Calculations on Ni2(PO4)F in P21/c with r²SCAN+U yield a calculated minimum direct band gap of 3.23 eV.
Calculations on triclinic ordered Ga₀.₇₅Al₁.₂₅O₃ in P1, triclinic (temperature: 300) with r²SCAN yield a lattice thermal conductivity along the c axis at 300 K (BTE, r2SCAN) of 21.37 W/(m K).
Calculations on Zn2NF in Pna21 with r²SCAN yield a cell volume per atom of 16 Å³/atom.
Calculations on NiAs-type platinum monobismuthide in P6₃/mmc, hexagonal with r²SCAN yield a K0 of 119 GPa.
With r²SCAN, we obtain for tetragonal Sn₃In in P4̄m2, tetragonal a net magnetic moment μ of 0.0 μ_B/atom.
Calculations on a (010) slab of orthorhombic Sn₄Pd in Ccce, orthorhombic with r²SCAN yield a surface energy σ of 0.4 J m⁻².
With vdW-DF3-opt2, we obtain for rhombohedral In₂KAs₂ in R3̄m, rhombohedral a net magnetic moment μ of 0.0 μ_B/atom.
Calculations on LuMgGaO4 in R3m with r²SCAN yield a K0 of 164 GPa.
Calculations on tetragonal Hf₂Fe₄PbSr₄Ba₄O₁₆Br₆ in P4̄m2, tetragonal (carriers: holes) with HSE06 with spin-orbit coupling where it matters, at 300 K (remark: without spin-orbit coupling) yield a m*_DOS,h (HSE06) of 0.61 m_0.
Calculations on tetragonal Ni₄LaCsP₄ in P4/nmm, tetragonal with r²SCAN yield a cell volume per atom of 19 Å³/atom.
With r²SCAN, we obtain for hexagonal Re₃MoB₄ in P6̄m2, hexagonal a shear modulus of elasticity of 220 GPa and a Young's modulus of elasticity of 543 GPa.
Calculations on triclinic Re₂TlKO₈ in P1̄, triclinic with r²SCAN, of the electrons alone, at long wavelengths yield a double refraction of 0.008 and a real part of the refractive index of 1.764.
Calculations on hexagonal PbHfLuC in P6₃mc, hexagonal with GGA-PBEsol yield a D_calc of 12.68 g/cc, an energy relative to competing phases of 46 meV/atom and a density of states at the Fermi energy of 0.24 per eV per atom.
With Boltzmann equation in PET-MAD, on a structure that the potential relaxed and DFT didn't, we obtain for trigonal HgCuRbSiTe₄ in P3₁, trigonal (temperature: 300) an orientationally averaged κph at T = 300 K from the BTE with MLIP force constants of 0.38 W/(m K), a lattice thermal conductivity along the most conductive direction at 300 K from the Boltzmann transport equation with a machine-learned potential of 0.39 W/(m K), a phonon thermal conductivity κph in the direction where it is lowest, from the Boltzmann equation with an ML potential at 300 K of 0.38 W/(m K), a κL anisotropy (max/min) at 300 K from the phonon BTE with an ML potential of 1.04, a directionally averaged lattice thermal conductivity κL of the isotopically pure crystal at 300 K from the phonon BTE with an ML potential of 0.38 W/(m K) and a mean frequency-normalised phonon linewidth at 300 K from MLIP-based Boltzmann transport of 6.48 %.
With HSE, we obtain for orthorhombic ZnSnN2 in Pna21 a calculated minimum direct band gap of 1.36 eV and a calculated Eg^SOC of 1.36 eV.
Calculations on orthorhombic VHfMgO₃F₃ in Pmn2₁, orthorhombic with a learned potential, on a structure that the potential relaxed and DFT didn't yield a MLIP-relaxed volume (no DFT relaxation) of 11.44 Å³/atom, a MLIP formation energy (MLIP-relaxed structure, no DFT relaxation) of -3.497 eV/atom and an energy relative to competing phases from a machine-learning potential, on a geometry optimized with the potential but not with DFT of 51 meV/atom.
Calculations on monoclinic lutetium disilicate in C2/m, monoclinic (temperature: 300) with HSE yield a lattice thermal conductivity along the c axis at 300 K (BTE, HSE06) of 9.76 W/(m K). Experiment gives it a thermal conductivity of 8.7 W/(m K) (polycrystal, 295 K, steady-state thermoreflectance).
With HSE, we obtain for wurtzite CdTe in P63mc a calculated band gap Eg of 1.6 eV. In experiments on CdTe (P63mc), the band gap is 1.47 eV (film, UV-Vis absorption).
Calculations on orthorhombic AlKSb₄ in Pnma, orthorhombic (temperature: 300) with Boltzmann equation in r²SCAN+rVV10 yield a direction-averaged lattice contribution to the thermal conductivity at 300 K from Boltzmann transport theory at the r2SCAN level of 1.59 W/(m K), a κ_lat along the lowest-conductivity axis (T = 300 K, BTE, r²SCAN) of 0.79 W/(m K), a ratio of maximum to minimum directional lattice thermal conductivity at 300 K from the Boltzmann transport equation with the r2SCAN functional of 4.03, a mean phonon Γ/ω at 300 K (r2SCAN BTE) of 1.50 % and a Wigner coherence term as a fraction of the total lattice thermal conductivity at 300 K (r2SCAN, Boltzmann transport) of 5.02 %.
With r²SCAN+U, quasi-harmonic to first order, we obtain for tetragonal Mn₄CaO₅ in I4/m, tetragonal an average linear thermal expansion coefficient at 300 K (r2SCAN+U) of 13.7 ppm/K, a mean linear thermal expansion coefficient from 300 to 1000 K calculated with r2SCAN+U of 15.0 ppm/K, an average Grüneisen parameter at 300 K (r2SCAN+U) of 1.94 and a thermal pressure coefficient (∂P/∂T)_V at 300 K (r2SCAN+U) of 5.92 MPa/K.
With r²SCAN+D4, we obtain for a (0001) slab of rhombohedral Sb₄Te₃ in R3̄m, rhombohedral a surface energy σ of 0.1 J m⁻².
Calculations on tetragonal ordered MgTe₀.₅Se₀.₅ in P4̄m2, tetragonal (temperature: 300) with Boltzmann equation in PET-MAD, on a structure that the potential relaxed and DFT didn't yield a proportion of lattice thermal conductivity due to interband phonon tunnelling at 300 K (Boltzmann transport, machine-learned interatomic potential) of 0.34 %, a four-phonon scattering fraction for heat-carrying phonons at 300 K (BTE, MLIP) of 14.8 %, a thermal-conductivity-weighted median phonon mean free path at 300 K from the BTE with a machine-learning interatomic potential of 101.8 nm, a lattice thermal conductivity along the a axis at 300 K from the Boltzmann transport equation with a machine learning interatomic potential of 15.07 W/(m K), a b-axis lattice thermal conductivity at 300 K (machine-learned interatomic potential, phonon BTE) of 15.07 W/(m K) and a κph ∥ c (300 K, BTE, ML potential) of 13.37 W/(m K).
With HSE, we obtain for tetragonal copper aluminium disulphide in P4₁2₁2, tetragonal a calculated band gap Eg of 3.2 eV. In experiments on CuAlS2 (chalcopyrite, I-42d), the band gap is 3.5 eV (298 K).
With Boltzmann equation in r²SCAN, we obtain for tetragonal CuRbGeS₃ in P4cc, tetragonal (temperature: 300) a r2SCAN average phonon linewidth-to-frequency ratio at 300 K of 3.3 % and an off-diagonal share of κ_lat at 300 K with the r2SCAN meta-GGA of 37 %.